{"compound": "TaVSi", "space_group": "Pnma", "method": "r²SCAN", "bulk modulus [GPa]": 221}
{"compound": "tetragonal Mo2B", "space_group": "I4/mcm", "method": "GGA-PBE", "bulk modulus [GPa]": 292, "experimental value": "bulk modulus 310 GPa (powder, XRD in a diamond anvil cell to 40 GPa)"}
{"compound": "silver sesquioxide", "space_group": "Fdd2", "method": "r²SCAN", "bulk modulus [GPa]": 95}
{"compound": "Mo9H11", "space_group": "R-3m", "method": "r²SCAN", "bulk modulus [GPa]": 254}
{"compound": "CdVAsO₆", "space_group": "Cm", "method": "r2SCAN+rVV10", "bulk modulus [GPa]": 77}
{"compound": "KCN", "space_group": "Pmmn", "method": "r²SCAN", "bulk modulus [GPa]": 18, "experimental value": "KCN (NaCl type, Fm-3m): bulk modulus 14.3 GPa"}
{"compound": "Li3Sc3As4", "space_group": "R-3m", "method": "r²SCAN", "bulk modulus [GPa]": 74}
{"compound": "Ho₃Ta₂B₁₀", "space_group": "C2/m", "method": "GGA-PBE", "bulk modulus [GPa]": 220}
{"compound": "Gd₂OsGe", "space_group": "Amm2", "method": "r²SCAN", "bulk modulus [GPa]": 91}
{"compound": "Li₂NdGa", "space_group": "Fm-3m", "method": "r²SCAN", "bulk modulus [GPa]": 47}
{"compound": "EuTaW₄B₄", "space_group": "P4/m", "method": "r²SCAN", "bulk modulus [GPa]": 243}
{"compound": "fluorite-type cobalt disilicide", "space_group": "Fm-3m", "method": "GGA-PBE", "bulk modulus [GPa]": 181, "experimental value": "CoSi2 (Fm-3m): bulk modulus 158 GPa (298 K, 660 Å film on Si(100), from fitted C11 and C12, Brillouin scattering)"}
{"compound": "rock-salt HfN", "space_group": "Fm-3m", "method": "GGA-PBE", "bulk modulus [GPa]": 265, "experimental value": "bulk modulus 306 GPa (rock salt)"}
{"compound": "Rb₂NaAu₃Bi₂", "space_group": "P2₁/m", "method": "r2SCAN+rVV10", "bulk modulus [GPa]": 22}
{"compound": "AlB2-type lutetium diboride", "method": "r²SCAN", "bulk modulus [GPa]": 183}
{"compound": "ordered Rb₀.₅Li₀.₅Br", "space_group": "Cmcm", "method": "r2SCAN+rVV10", "bulk modulus [GPa]": 19}